{"compound": "CuNiF6 (copper nickel fluoride)", "space_group": "R-3", "method": "r2SCAN meta-GGA", "remark": "the magnetic order is undecided", "site magnetic moment (max.) [μB]": 1.04, "net magnetization [T]": 0.13, "FM stabilisation energy against the most favourable competing order [meV per magnetic atom]": -131}
{"compound": "Ga2TiO5 (gallium titanium oxide)", "space_group": "Cmcm", "system": "(0 4 3) surface plane", "method": "r2SCAN+rVV10", "surface energy σ [J/m²]": 1.2}
{"compound": "Au-Cd compound Au3Cd", "space_group": "Pm-3m", "method": "r2SCAN meta-GGA", "atomic volume [Å^3/atom]": 18, "experiment": "Au3Cd (P4/mmm): volume = 17.46 Å³/atom (diffraction)"}
{"compound": "full-Heusler Ru2CrGe", "method": "r2SCAN meta-GGA", "incompressibility [GPa]": 252}
{"compound": "Y5SbSe4", "space_group": "Immm", "method": "r2SCAN+rVV10", "modulus of elasticity in shear [GPa]": 39, "Young modulus [GPa]": 102}
{"compound": "Ac3Cu2Si4 (actinium copper silicide)", "space_group": "C2/m", "method": "r2SCAN meta-GGA", "modulus of elasticity in shear [GPa]": 56, "Young modulus [GPa]": 137}
{"compound": "AcGaO3 (actinium gallium oxide)", "space_group": "Pm-3m", "system": "gap: HSE06, wavelength: 365, thickness: 500", "method": "r2SCAN with independent particles and HSE06's gap, at long wavelengths", "zero-frequency IPA refractive index n(0)": 2.04, "IPA birefringence Δn(0) in the static limit": 0.000}
{"compound": "AgIn2AsTe2", "space_group": "Cc", "system": "(0 1 0) surface plane", "method": "r2SCAN+rVV10", "surface energy σ [J/m²]": 0.5}
{"compound": "Fe3Co4Ge2", "space_group": "P-3m1", "method": "r2SCAN, with independent particles", "k (film, λ = 248 nm)": 1.85, "n_film(248 nm)": 1.99}
{"compound": "Pr2Nd3Se6 (praseodymium neodymium selenide)", "space_group": "C2/m", "method": "rev-vdW-DF2", "atomic volume [Å^3/atom]": 28}
{"compound": "Mg2ZnO3 (magnesium zinc oxide)", "space_group": "Cmc21", "method": "HSE06 hybrid DFT", "computed VBM–CBM gap [eV]": 4.3}
{"compound": "Zr-Ag compound Zr3Ag", "space_group": "Pm-3m", "method": "r2SCAN meta-GGA", "formation energy [eV/atom]": 0.1}